Simulation summary

Calculations on Na2US3 (space group C2/m) with HSE yield a largest single-site spin moment (m_max) of 2.022 μ_B.
Calculations on Ba7ScBi2O2 (space group I4/mmm) with r²SCAN yield a density ρ of 5.262 g cm⁻³, an avg. NN distance rNN of 3.008 Å, an a of 5.311 Å, a unit-cell edge length c of 32.58 Å and a mean Sc-site bond distance (CN = 12) of 4.213 Å.
Calculations on C34H20F4O2 (space group P-1) (at 3 GPa) with HSE06+D3(BJ) yield an average volume per atom of 8.6 Å^3/atom. As measured, C34H20F4O2 (P-1) at ambient pressure has a volume of 10.09 Å³/atom (93 K, diffraction).
With rSCAN, we obtain for MoMn2AlB4 (space group Pmmm) a computed band gap Eg of 0.00 eV.
With rVV10, we obtain for TiSHCl (space group R3m) a reflectance at 589 nm of 32.34 %, an index of refraction n for 589 nm light of 3.597, a k at 589 nm of 0.365, an index of refraction n for 193 nm light of 1.274 and a k at 193 nm of 1.595.
Calculations on Nd2MnIr4As3 (space group P-4m2) with GGA-PBEsol yield an a of 4.136 Å, a unit-cell edge length c of 10.21 Å, a density ρ of 12.72 g cm⁻³ and an avg. NN distance rNN of 2.580 Å.
With GGA-PBEsol, we obtain for Fe6SnSi (space group P4/mmm) (+3.6% uniaxial strain along [110]) an average transverse strain of -1.584 %.
With MS-PBEl, we obtain for PdInSn (space group R3m) a D(E) averaged from about 0.2 eV below to about 0.2 eV above EF of 0.442 states/eV per atom and an average Fermi velocity of 7.452 10⁵ m/s.
With LC-ωPBE, we obtain for MnAl2TiO6 (space group R3) (biaxially strained by -0.5% in the (0001) plane) (remark: not the ground state) a magnetization M of 0.50 μB/atom.
Calculations on GaAlBP3 (space group Imm2) (keeping the InAlBP3 lattice) with EV93 yield a hole effective mass (harmonic mean over directions) of 0.295 mₑ.
With r²SCAN, we obtain for Sr3SiSe (space group Imma) a hole effective mass (harmonic mean over directions) of 1.000 mₑ.
Calculations on PtPd2In (space group P4/mmm) with GGA-PBEsol yield a heat of formation of -0.42 eV/atom.